Volume, by material and method

MnCrF5 (C2/c). Experiment gives 13.26 Å³/atom (diffraction) and 12.86 Å³/atom (diffraction). Calculations give 12.71 Å³/atom with DFT-PBEsol, 12.83 Å³/atom with DFT-r2SCAN, 13.33 Å³/atom with DFT-PBE, 13.65 Å³/atom with PBE+U, 12.93 Å³/atom with r2SCAN+U, 13.61 Å³/atom with MACE-MPA-0 (machine-learned potential) and 13.06 Å³/atom with DFT-HSE06.

Na6Mo10O33 (P-1). Experiment gives 13.54 Å³/atom (diffraction). Calculations give 13.55 Å³/atom with r2SCAN0 and 13.78 Å³/atom with DFT-r2SCAN.

gamma-Au5Zn8 (I-43m). In the lab it is 15.32 Å³/atom (diffraction). Calculations give 15.49 Å³/atom with DFT-r2SCAN, 16.14 Å³/atom with PET-OMat-S (machine-learned potential) and 16.11 Å³/atom with DFT-PBE.

Ba2ZnSb2 (Ibam). In the lab it is 35.37 Å³/atom (200 K, diffraction). Calculations give 36.12 Å³/atom with r2SCANh, 36.18 Å³/atom with DFT-r2SCAN, 36.12 Å³/atom with DFT-HSE06, 35.03 Å³/atom with PET-MAD-S 1.6+D3(BJ) (machine-learned potential), 34.62 Å³/atom with DFT-PBEsol, 35.5 Å³/atom with r2SCAN+rVV10, 36.46 Å³/atom with DFT-PBE and 34.64 Å³/atom with PET-OMAD-S (machine-learned potential).

Yb2Zn17 (R-3m). Measurements give 16.38 Å³/atom (diffraction). Calculations give 15.51 Å³/atom with DFT-r2SCAN.

GeS2 (Fdd2). In the lab it is 24.82 Å³/atom (diffraction). Calculations give 29.39 Å³/atom with DFT-PBE, 27.79 Å³/atom with r2SCAN+SOC, 28.46 Å³/atom with GAM, 28.58 Å³/atom with HSE12s, 27.76 Å³/atom with DFT-r2SCAN, 27.5 Å³/atom with DFT-PBEsol, 28.85 Å³/atom with DFT-HSE06 and 29.5 Å³/atom with MACE-MPA-0 (machine-learned potential).

NiNb3S6 (P6322). Measurements give 17.12 Å³/atom (diffraction). Calculations give 17.44 Å³/atom with DFT-r2SCAN, 17.16 Å³/atom with r2SCAN+rVV10 and 17.37 Å³/atom with DFT-PBE.

Ce3B2N4 (Immm). In the lab it is 13.40 Å³/atom (diffraction). Calculations give 12.95 Å³/atom with DFT-r2SCAN and 12.84 Å³/atom with DFT-PBE.